Calculated properties

Calculations on CaMg3As2N6 [P1, No. 1] with SCAN yield a computed smallest valence-to-conduction band gap at the same k-point of 3.195 eV.
Calculations on HfAg2 [P6/mmm, No. 191] with rSCAN yield a V/N of 18.3 Å³/atom.
Calculations on Ba2CaB2Te2Se4 [P-1] with SevenNet-0+D3(BJ) (machine-learned potential) yield a G_Hill of 10.96 GPa, a VRH Young's modulus of 29.17 GPa, an isotropic Poisson ratio (VRH) of 0.330, a longitudinal acoustic velocity (polycrystalline average) of 3.010 km/s, a transverse acoustic velocity v_T in polycrystalline form of 1.516 km/s and a Debye temperature (elastic) of 165.3 K.
Calculations on RuTeSe [Pmn21, No. 31] with PBEsol+DMFT yield a max. long-lived d moment (PM state) of 0.050 μ_B and a maximum short-time (τ = 0) d-shell moment of 1.336 μ_B.
With vdW-DF-cx, we obtain for Hf2TaC3 [I4/mmm, No. 139] (remark: doubtful: it includes the strain energy of another functional's geometry) a formation energy from the elements of -0.99 eV per atom.
With PBEsol, we obtain for CaF2 [Fm-3m, No. 225] (+2% strain applied along the [110] axis) a V/N of 13.4 Å³/atom. Measurements on unstrained CaF2 (Fm-3m) find a volume of 13.58 Å³/atom (diffraction).
Calculations on SrPt2SiAl [I-4m2, No. 119] (at the lattice parameters of SrPt2GaAl) with r2SCAN yield a mean nearest-neighbour distance of 2.653 angstrom and an avg. NN distance at the Si site (4 neighbors) of 2.481 angstrom.
With r2SCAN, we obtain for P2Te2O7 [C2/m, No. 12] a V/N of 15.5 Å³/atom.
With OFR2, we obtain for hexagonal Mn3Ge [P63/mmc, No. 194] (uniaxial ε_[0001] = -2.25%, ε_⊥ = 0) a DOS within ~0.2 eV of E_F of 0.651 states/eV per atom, a spin polarisation near the Fermi level of -25.04 % and a largest atomic spin magnetic moment of 3.141 μ_B. Experiment gives unstrained Mn3Ge (D0_19, P63/mmc) an ordered moment of 2.4 μB (for Mn, 77 K, composition Mn3.4Ge).
Calculations on Na4PdPtSe4 [Cm, No. 8] with WC yield an electron effective mass of 0.62 m_e.
With PET-OMat-S (machine-learned potential), we obtain for ordered Ag5Si0.5Ge0.5 [Imm2, No. 44] a transverse acoustic velocity v_T in polycrystalline form of 1.350 km/s and a Debye temperature (elastic) of 175.4 K.
With PBEsol, we obtain for ZrTa2NbSi2 [Cm, No. 8] a formation energy from the elements of -0.65 eV per atom.
Calculations on Sr2Ag2AsPO8 [Amm2, No. 38] (uniaxial ε_[010] = +2%, ε_⊥ = 0) with DD-RSH-CAM (remark: doubtful: the differences between the cells may be largely numerical noise or rounding) yield a computed bandgap energy of 5.47 eV.
Calculations on wurtzite ZnS (-0.8% strain applied along the [11-20] axis) with HSE06 yield a computed bandgap energy of 3.28 eV. Measurements on unstrained ZnS (2H, P63mc) find a band gap of 3.91 eV (2 K, gap at Gamma).
Calculations on AgCu5 [P-62m] (on the lattice of AgZn5) with BEEF-vdW yield a DOS within ~0.2 eV of E_F of 0.324 states/eV per atom.
With r2SCAN, we obtain for MgGa [P-6m2, No. 187] a DOS within ~0.2 eV of E_F of 0.345 states/eV per atom, a mean magnitude of the group velocity on the Fermi surface of 12.75 10⁵ m/s, a polarization-averaged intraband plasma energy of 9.571 eV, a free-carrier plasma energy in the ab plane of 10.03 eV, a Drude plasma energy ħω_p along the c axis of 8.584 eV and a direction-averaged ρλ of 7.828 10⁻¹⁶ Ω m².